Computed values

r2SCAN gives a 2D form of aluminium oxychloride (AlOCl) (on the lattice of FeOCl) a conduction band minimum below the vacuum level of 2.4 eV.
revPBE gives tetragonal AgLi3H8N4 (space group I-4) (+3% biaxial strain in the (001) plane, other dimensions held) a harmonic mean of the directional hole effective masses of 2.767 m_e.
r2SCAN+D3(BJ) predicts that trigonal Sc2InN3 (space group P-3m1) has a one-third of the trace of the high-frequency dielectric tensor of 8.477 and a zero-frequency electronic refractive index (directional average) of 2.912.
Measurements on BP (F-43m) find a volume of 11.77 Å³/atom (diffraction). vdW-DF2 predicts that zincblende boron phosphide (space group F-43m) has an average volume per atom of 13 Å³/atom.
PET-MAD-S 1.6 (machine-learned potential) gives orthorhombic ordered Ge0.5Sn0.5PbC (space group Imm2) an arithmetic mean of the Voigt and Reuss shear moduli of 39.16 GPa and an isotropic Young's modulus in the Voigt–Reuss–Hill (VRH) scheme of 99.17 GPa.
PBE predicts that Ga3AlP3As (space group Amm2) (-2.4% uniaxial strain along [100]) has a d_max from P to its first coordination shell of 2.410 Å and a mean lateral strain ε_lat of 0.529 %.
In experiments on BiI (C2/m), the electron mass is 0.15 m_e (2.6e+18 carriers per cm³, in the basal plane, Shubnikov-de Haas cyclotron mass). LDA gives β-BiI (space group C2/m) (+1.5% uniaxial strain along [100]) a m_e* of 0.17 m_e.
PBEsol gives trigonal MgCdNF (space group P3m1) (+3% biaxial strain in the (0001) plane, other dimensions held) a strain energy per atom of 13.33 meV per atom and a mean in-plane stress σ_∥ (positive = tensile) of 4.636 GPa.
In experiments on C (Fd-3m), the smallest direct gap is 7.12 eV (diamond, single crystal, 133 K, reflectance). GW (G₀W₀@LDA) predicts that diamond (carbon) has a calculated E_g^dir of 7.315 eV.
MACE-MPA-0 (machine-learned potential) predicts that orthorhombic TaW3C2N2 (space group Pmm2) has a formation energy of -0.3 eV atom⁻¹.
revPBE predicts that orthorhombic Ca3Ce3Sn2 (space group Pmmm) has a DOS near E_F (about ±0.2 eV) of 2.499 states/eV per atom, a spin polarisation near the Fermi level of 58.27 % and a max. atomic spin moment m_s of 0.858 Bohr magnetons.
HSE06 predicts that cubic tungsten dioxide (WO2) (space group Pa-3) has a calculated energy gap of 0.0 eV.